Calculated properties

With r2SCAN+D3(BJ)-ATM, we obtain for β-indium monoselenide in P63/mmc (remark: without LO-TO splitting) an ω_max(Γ) of 228 cm-1. Measurements on InSe (P63/mmc) find a highest zone-centre phonon of 227 cm⁻¹ (micro-Raman at room temperature).